Ir11Ni [P-6m2, no. 187], under 6 GPa pressure | LDA (VWN) | density of states within about 0.4 eV of the Fermi level 1.258 states/eV per atom
PtPd2NiSi4 [Pm, no. 6], ε_[010] = +1%, uniaxial | DFT (PBE) | density of states within about 0.2 eV of the Fermi level 0.260 states/eV per atom
BaCo2As2 [I4/mmm, no. 139], ε_biax = +1.5% in the (001) plane | DFT (PBE) | density of states within about 0.2 eV of the Fermi level 0.800 states/eV per atom | spin polarisation near the Fermi level 31.03 % | largest spin moment on one atom 0.379 μB
InGaAl4N6 [Cm] | PET-MAD-S 1.6 (machine-learned potential) | formation energy -1.18 eV/atom
Rb2Sn2H5Br [P4/mmm, no. 123], under 1 GPa pressure | MACE-MPA-0 (machine-learned potential) | volume 21.4 Å³/atom
FeSb3 [Im-3], on the lattice of RhSb3 | SevenNet-0 (machine-learned potential) | longitudinal speed of sound in a polycrystal 3.558 km/s | transverse speed of sound in a polycrystal 1.753 km/s | elastic Debye temperature 198.4 K; vs experiment: FeSb3 (skutterudite, Im-3): Debye temperature 245 K (film, from elastic constants, nuclear inelastic scattering)
ordered Sn0.25Si0.75O2 [C2, no. 5], ε_[010] = -1.5%, uniaxial | SevenNet-0 (machine-learned potential) | volume 16.3 Å³/atom
Sc2GaAlN4 [P4mm, no. 99] | r2SCAN meta-GGA | computed band gap 0.70 eV
ordered In0.5Ga0.5S [P-6m2, no. 187] | rSCAN | hole mass (harmonic mean over directions) 0.416 m_e
Hf4N4SO [Cm, no. 8] | SevenNet-0+D3(BJ) (machine-learned potential) | volume 19.9 Å³/atom
SnP [I4mm] | DFT (PBEsol) | density of states within about 0.2 eV of the Fermi level 0.248 states/eV per atom | mean Fermi velocity 13.66 10⁵ m/s
PtSe [P42/m, no. 84] | DFT (PBEsol) | lattice constant a 6.709 Å | lattice constant c 6.916 Å | density 11.70 g/cm³ | mean distance to the nearest neighbour 2.429 Å | shortest distance from Pt to another atom 2.424 Å
ZnTe [P63mc, no. 186], ε_biax = +2% in the (0001) plane | DFT-LDA | volume 28.7 Å³/atom; vs experiment: unstrained ZnTe (F-43m): volume 28.22 Å³/atom (diffraction)
TiTa2Al9 [Fmmm, no. 69], ε_biax = +1% in the (001) plane | DFT (PBEsol) | volume 15.9 Å³/atom
Ni3O4 [Fd-3m] | DFT (PBEsol) | density 6.189 g/cm³ | mean distance to the nearest neighbour 1.893 Å | lattice constant a 8.017 Å | mean distance from the Ni site to its first shell of neighbours 1.913 Å
ordered Al0.5Ga1.5O3 [R3, no. 146], ε_biax = -2% in the (0001) plane | PBE+D3 | volume 9.4 Å³/atom
BAlPSb [P3m1, no. 156] | DFT (PBE) | volume 19.8 Å³/atom
chalcopyrite BeSnAs2 [I-42d], +0.5% uniaxial strain along [110] | PBE0@PBE | computed smallest direct gap 1.994 eV
Hf3Sb2S3 [P-62m] | MACE-MPA-0 (machine-learned potential) | shear modulus (Hill average) 35.54 GPa | Young's modulus (Hill average) 91.70 GPa | elastic constant C11 141.9 GPa | elastic constant C12 62.43 GPa | elastic constant C13 40.34 GPa | elastic constant C33 101.1 GPa
FeCrSiGe [P21, no. 4], ε_biax = -0.5% in the (100) plane | DFT (PBEsol) | net magnetic moment 0.31 μB/atom
In3GaSe3S [P3m1, no. 156], ε_biax = -2% in the (0001) plane | rVV10 | mean electron effective mass 0.08 m_e
Hf2ZrTiO8 [P2, no. 3] | DFT-LDA (remark: doubtful) | hole mass (harmonic mean over directions) 2.856 m_e
B2 TiCu [Pm-3m], started as CsCl type | DFT (PBE) | net magnetic moment 0.43 μB/atom
AgMg2GaSe4 [Pmn21, no. 31], +3.6% biaxial strain in (010), no Poisson relaxation | r2SCAN meta-GGA | mean distance to the nearest neighbour 2.529 Å | shortest distance from Mg to its first shell of neighbours 2.622 Å | longest distance from Mg to its first shell of neighbours 2.656 Å